DFT results

| Formula | Space group | System | Functional | Remark | Result | experimental value |
|---|---|---|---|---|---|---|
| trigonal Sn2TiS3Se3 | P3m1 | - | optB88-vdW | - | m_h* (harmonic average over directions) 0.779 m_0 | - |
| BaS2O6 | R3 | - | rVV10 | doubtful | lattice parameter c 15.83 Å | - |
| ZnAu2Sn | Pm | - | DFT (r2SCAN) | - | ⟨d⟩ from the Zn site to its 7 NNs 2.844 Å | - |
| rhombohedral Mg3CdTeS3 | R3m | -1% strain applied along the [11-20] axis | PET-OMat-S (machine-learned potential) | - | volume per atom 26.2 Å3/atom | - |
| rhombohedral Ga5P4Sb | R3m | pressure: 6 GPa | GW (G₀W₀@r2SCAN) | doubtful | calculated direct gap E_g,dir 0.932 eV | - |
| monoclinic Cs2Rb3H5 | C2/m | - | DFT (r2SCAN) | - | frequency of the lowest Γ-point optical mode (negative values denote imaginary frequencies) 18.82 cm^-1; mean high-frequency relative permittivity 2.724; isotropically averaged refractive index n(λ → ∞) 1.651 | - |
| cubic Ti4PdPt3Ge4 | P-43m | - | DFT (r2SCAN) | - | m_h* (harmonic average over directions) 0.653 m_0; highest Gamma-point phonon wavenumber of the calculated cell 290.8 cm^-1; ΔE_mix vs. F-43m TiPtGe and F-43m TiPdGe 0.998 meV atom⁻¹ | - |
| Ta2NbHfN4 | Pmm2 | - | hybrid DFT (HSE06) | - | calculated energy gap 0.00 eV | - |
| Sr2NbO4 | I4/mmm | - | DFT (r2SCAN) | - | density of states within about 0.2 eV of the Fermi energy 0.418 states/eV per atom | - |
| tetragonal NaCd2AlS4 | I-42m | - | hybrid DFT (HSE06) | - | heat of formation -1.03 eV atom⁻¹ | - |
| tetragonal Pt2RhAuZn2 | I4/mmm | - | DFT (PBEsol) | - | heat of formation -0.29 eV atom⁻¹ | - |
| rhombohedral CsNa2RhCl6 | R-3 | - | DFT (r2SCAN) | doubtful | CBM effective mass 3.72 m_0 | - |
| cubic HfAuCoZn | F-43m | - | SCAN | not the ground state | heat of formation -0.49 eV atom⁻¹ | - |
| monoclinic W5Mo4 | C2/m | - | DFT (r2SCAN) | - | volume per atom 15.8 Å3/atom | - |
| GeZr2TiO8 | Cmm2 | on the lattice of HfZr2TiO8 | GW (G₀W₀@HSE06) | - | calculated energy gap 4.06 eV | - |
| hexagonal Sr3ZnGa3Si2 | P-62m | - | DFT (PBEsol) | - | frequency of the lowest Γ-point optical mode (negative values denote imaginary frequencies) 62.98 cm^-1 | - |
| V7Pt | I4/mmm | - | MACE-MPA-0 (machine-learned potential) | - | K_0 212 GPa | - |
| face-centered cubic metallic lead | - | - | DFT (LDA) | - | polycrystalline Poisson's ratio ν (Hill average) 0.387; longitudinal sound speed in the polycrystalline material 2.419 km/s; aggregate shear-wave velocity V_S 1.039 km/s; elastic Debye temperature θ_D 113.9 K | Poisson's ratio = 0.44 (fcc, 298 K), longitudinal speed of sound = 1960 m/s (298 K, rolled), transverse speed of sound = 700 m/s, or 0.7 km/s (rolled), Debye temperature = 105 K (low-temperature value) |
| tetragonal HfGeN2O | I4mm | - | DFT (PBEsol) | - | C44 16.84 GPa; polycrystalline Poisson's ratio ν (Hill average) 0.394 | - |
| tetragonal Al4CN2O | I-42m | pressure: 12 GPa | PBEsol+D3(BJ) | - | calculated direct gap E_g,dir 2.447 eV | - |
| HgPbSSe | P63mc | - | hybrid DFT (HSE06) | - | calculated energy gap 1.13 eV | - |
| L10 MnPd | - | +1% strain applied along the [001] axis | PET-OMat-S (machine-learned potential) | doubtful: it relaxed to a cell whose proportions differ from the given one's by over 8% | volume per atom 15.2 Å3/atom | unstrained MnPd (P4/mmm): volume = 14.84 Å³/atom (diffraction) |
| tetragonal Ti4MoPd3 | P4/mmm | - | PET-MAD-S 1.6 (machine-learned potential) | - | K_0 150 GPa | - |
| HgZn3S4 | Cm | at 1.5 GPa | DFT (LDA) | - | volume per atom 19.9 Å3/atom | - |